## Cd₂STe in P-4m2
PET-OMat-S (machine-learned potential) results
remark: without LO-TO splitting
top zone-centre optical mode: 221 1/cm

## InS (indium(II) sulfide) in I4/mcm
GGA-PBE results
remark: without LO-TO splitting
top zone-centre optical mode: 321 1/cm
expt.: InS (Pnnm): highest zone-centre phonon = 317.6 cm⁻¹ (single crystal, 300 K, Raman scattering)

## α-Ta2C in P-3m1, +2% biaxial strain in the (0001) plane
GGA-PBE results
remark: without LO-TO splitting
top zone-centre optical mode: 618 1/cm

## Na₂O (sodium monoxide) in Pn-3m
vdW-DF-C09 results
remark: without LO-TO splitting
top zone-centre optical mode: 436 1/cm